Simulation summary

* Fe2CoPt in R3m: DFT (PBE) density ρ 11.73 g/cm³, average distance from each atom to its closest neighbor 2.511 Å, cell length a 2.695 Å, unit-cell parameter c 24.70 Å, average distance from the Pt site to its 12 nearest neighbors 2.692 Å
* hexagonal Hf-Ag compound HfAg3 in P6_3/mmc, #194: DFT (PBEsol) average DOS within approximately ±0.4 eV of the Fermi level 0.921 states/eV per atom
* tetragonal Zr3Nb2C5 (zirconium niobium carbide) in I4/mmm, #139: PET-MAD-S 1.6 (machine-learned potential) lowest q = 0 optical phonon frequency ν_opt (minus sign if imaginary) 114.6 cm^-1
* monoclinic MoS3SeW in Cm, #8, +3% biaxial strain in the (100) plane, other dimensions held: r2SCAN+rVV10 effective mass of electrons 0.49 m_0
* PbCdSSe in R3m: DFT (PBEsol) calculated lowest direct bandgap 0.837 eV
* monoclinic CoRu3Si4 (cobalt ruthenium silicide) in Pm, #6, -0.75% uniaxial strain along [100]: DFT (PBE) cell length a 5.643 Å, lattice constant b 2.968 Å, unit-cell parameter c 6.302 Å, density ρ 7.465 g/cm³, average distance from each atom to its closest neighbor 2.394 Å, shortest Co nearest-neighbour distance 2.348 Å
* trigonal ordered Sn0.25Si0.75O2 in P3m1, #156: HSE06@PBE calculated band gap Eg 5.1 eV
* trigonal TiSnSe (titanium tin selenide) in P3m1, #156: WC average DOS within approximately ±0.2 eV of the Fermi level 0.598 states/eV per atom, average Fermi velocity 4.098 10⁵ m/s
* InGaSeTe in P-3m1, +2% biaxial strain in the (0001) plane: r2SCAN+rVV10 (remark: without LO-TO splitting) highest Γ-point phonon frequency 243 cm^-1
* Cd4SSe3 in Cm, +3% uniaxial strain along [010]: DFT (PBEsol) hole effective mass mh* harmonically averaged over directions 0.185 m_0, strain energy per atom 3.187 meV atom⁻¹, tension-positive uniaxial stress 1.298 GPa
* orthorhombic CsO9SbV3 in Pmn2_1, #31: r2SCAN meta-GGA maximum local spin moment 1.110 μ_B
* orthorhombic Ta-Mo-Co-Al compound TaMoCo2Al4 in Pmm2, #25: DFT (PBE) (remark: not the ground state) V/N 14 Å3/atom
* tetragonal ordered Zr0.5Hf0.5O2 in I-4m2, #119, +1.5% biaxial strain in the (001) plane: optB88-vdW calculated lowest direct bandgap 4.254 eV
* trigonal SSeZr in P3m1, #156, -2.4% uniaxial strain along [11-20]: PBE+D3(BJ) strain energy per atom 5.163 meV atom⁻¹, tension-positive uniaxial stress -2.993 GPa
* PbCuO2 in P4/nmm, -1.6% biaxial strain in the (001) plane: DFT-LDA V/N 14 Å3/atom
* orthorhombic manganese selenate in Cmcm, #63, spins ferromagnetic: RPBE+U maximum local spin moment 4.687 μ_B [observed: MnSeO4 (α, NiSO4 type, Cmcm): ordered moment = 4.76 μB (for Mn, 5 K, neutron diffraction)]
* IrSi in F-43m, at 12 GPa: DFT (PBEsol) V/N 17 Å3/atom [observed: IrSi (Pnma) at ambient pressure: volume = 13.99 Å³/atom (diffraction)]
* MgZnSe2 in P-4m2, -0.5% biaxial strain in the (100) plane: DFT (PBE) calculated band gap Eg 1.7 eV
* SnGeSi4N8 in Pm: rVV10 calculated band gap Eg 2.7 eV
* cubic YScN2 (yttrium scandium nitride) in Fd-3m, #227: DFT (PBEsol) density ρ 5.281 g/cm³, average distance from each atom to its closest neighbor 2.313 Å, cell length a 9.338 Å
* In2GaP3 in Imm2, +1.12% shear strain between [010] and [100]: HSE06@PBE calculated band gap Eg 1.6 eV
* delta-molybdenum mononitride in P6_3mc, #186: DFT (PBEsol) V/N 10 Å3/atom [observed: volume = 10.01 Å³/atom (diffraction)]
* orthorhombic Li4MoFe3P4 (lithium molybdenum iron phosphide) in Amm2, #38: DFT (PBE) maximum first-shell P–neighbour separation r_max 2.844 Å
* Sn2GeSiO8 in I-4: SevenNet-l3i5+D3(BJ) (machine-learned potential) elastic stiffness c44 32.02 GPa, νH 0.372, longitudinal wave velocity of the polycrystalline aggregate 6.241 km s⁻¹, speed of sound (shear waves, polycrystal) 2.816 km s⁻¹, θD from elastic constants 435.2 K
* orthorhombic ordered Sn0.5Ge0.5Se in Pmc2_1, #26: rev-vdW-DF2 V/N 25 Å3/atom
* orthorhombic Sr3HfZr2O9 (strontium hafnium zirconium oxide) in Cmmm, #65: DFT (PBEsol) heat of formation -3.4 eV atom⁻¹
* InGaAs2 in P3m1, on the lattice of InGaSb2: PET-OMAD-S (machine-learned potential) elastic stiffness c44 21.41 GPa
* monoclinic FeNi2O6Sb in P2_1/c, #14: PBE+U cell length a 5.226 Å, lattice constant b 5.319 Å, unit-cell parameter c 9.212 Å, angle β between the conventional lattice vectors a and c 123.6 degrees
* ordered W0.5Mo0.5Se2, nanosheet: HSE06@PBE valence band maximum below the vacuum level 5.4 eV
* rhombohedral B2NP in R3m, #160, -0.75% biaxial strain in the (0001) plane: HSE06@PBE calculated lowest direct bandgap 2.295 eV
* tetragonal GeMgO2 in P4mm, #99: vdW-DF-cx V/N 15 Å3/atom
* cubic perovskite BaNbO3: r2SCAN meta-GGA V/N 14 Å3/atom [observed: volume = 13.18 Å³/atom (diffraction)]